| Compound | Space group | Case | observed | Functional | Remark | Average volume per atom [Å³ per atom] |
|---|---|---|---|---|---|---|
| Ba₂O₆TiZr | P4/mmm | - | - | SCAN | - | 13.8 |
| IN₂PTa₂ | Pc | - | - | rev-vdW-DF2 | - | 20.0 |
| Fe3Pt3PdNi5 | Pm | +1% uniaxial strain along [100] | - | PET-OMat-S (machine-learned potential) | - | 12.9 |
| Ga₂O₄Pb | Cc | - | Ga2O4Pb (P1): volume = 15.07 Å³/atom (diffraction) | PET-OMat-S (machine-learned potential) | - | 15.8 |
| rock-salt zinc(II) oxide | Fm3̄m | (001) plane strained biaxially by +3% | unstrained ZnO (P63mc): volume = 11.90 Å³/atom (298 K, diffraction) | PET-OMAD-S (machine-learned potential) | - | 10.0 |
| AlBe₃ | P6̄m2 | - | - | PET-OMAD-S (machine-learned potential) | doubtful: it relaxed to a cell whose proportions differ from the given one's by over 8% | 10.5 |
| B₃GaN₂Sb₂ | P3m1 | - | - | rev-vdW-DF2 | - | 12.7 |
| HfN₃Ta₂ | P3̄m1 | - | - | AM05 | - | 10.7 |
| Ba2HgFeS4 | P4/mmm | -1% biaxial strain in the (110) plane | - | PBEsol | - | 26.9 |
| ordered Sn₀.₂₅Si₀.₂₅Ge₀.₅ | Pm | (100) plane strained biaxially by -1.5% | - | SevenNet-0 (machine-learned potential) | - | 25.2 |
| InGaN2 | P3m1 | +1.5% biaxial strain in the (11-20) plane | - | GFN1-xTB (tight binding) | - | 15.2 |
| HfNi₄Si₄Zr | Cmmm | +0.5% strain applied along the [010] axis | - | PBEsol | - | 13.3 |
| Al2PSb | P-4m2 | - | - | PBE | - | 25.1 |
| cubic zinc sulphide | - | -1% strain applied along the [111] axis | unstrained ZnS (F-43m): volume = 19.09 Å³/atom (diffraction) | revPBE+D3(BJ) | - | 19.0 |
| ordered Si₀.₅Ge₀.₅ | Pm | -0.8% strain applied along the [010] axis | - | GFN1-xTB (tight binding) | - | 23.0 |
| willemite-II silicon nitride | - | - | Si3N4 (P63/m): volume = 10.39 Å³/atom (150 K, diffraction) | SevenNet-0 (machine-learned potential) | - | 9.7 |